Simulation summary

When L12 TiPt₃ (space group Pm3̄m) is calculated with WC (remark: doubtful), the DOS near EF (about ±0.2 eV) is 0.370 states/eV per atom.
We ran r²SCAN on rutile MoO₂ (initial structure: rutile) (remark: doubtful) and found that its DOS near EF (about ±0.2 eV) is 0.191 states/eV per atom and its spin polarisation of the electronic states near the Fermi level is 100 %.
We ran LDA on alpha-CsCl (space group Pm-3m) (at 2 GPa) and found that its average volume per atom is 29.1 Å^3/atom. Experiment gives CsCl (Pm-3m) at ambient pressure a volume of 35.04 Å³/atom (diffraction).
When Al1 As3 Ga2 (space group P3m1) (-1.2% equibiaxial strain in (0001)) is calculated with GGA-PBEsol, the average electron effective mass is 0.06 mₑ.
We ran LDA on NiAlF5 (space group Immm) and found that its average volume per atom is 10.8 Å^3/atom.
We ran GLLB-SC on TiO2 (space group P42/nmc) (remark: doubtful) and found that its directionally averaged hole effective mass (harmonic mean) is 2.235 mₑ. In the lab, TiO2 (anatase, I41/amd) shows a hole mass of 0.8 m_e (298 K).
When cubic SrRuO₃ is calculated with SevenNet-0 (machine-learned potential) (remark: not the ground state), the average volume per atom is 12.6 Å^3/atom. When SrRuO3 (Pnma) is measured, the volume is 12.08 Å³/atom (diffraction).
We ran LDA on Co2 Cu1 Ru1 (space group Cm) (-1.5% equibiaxial strain in (100)) and found that its DOS near EF (about ±0.2 eV) is 1.426 states/eV per atom, its mean carrier speed at the Fermi energy is 2.206 10⁵ m/s, its spin polarisation of the electronic states near the Fermi level is -18.51 % and its maximum site-projected spin moment is 1.375 Bohr magnetons.
We ran GGA-PBE on B2 ScAl (space group Pm-3m) (+4.5% biaxial strain in the (111) plane) (remark: without LO-TO splitting) and found that its highest phonon wavenumber at q = 0 (without LO–TO splitting) is 279 cm⁻¹.
We ran r²SCAN on Er1 Li1 Se2 (space group R3̄m) and found that its maximum site-projected spin moment is 2.959 Bohr magnetons.
When C1 Ta1 Zr1 (space group P3m1) is calculated with GGA-PBE, the formation energy is -0.60 eV per atom.
When ordered Sn₀.₂₅Ge₀.₁₂₅Si₀.₆₂₅ (space group Cm) is calculated with GGA-PBE, the polycrystalline shear modulus in the Voigt-Reuss-Hill approximation is 44.06 GPa and the polycrystalline Young's modulus (Hill) is 108.1 GPa.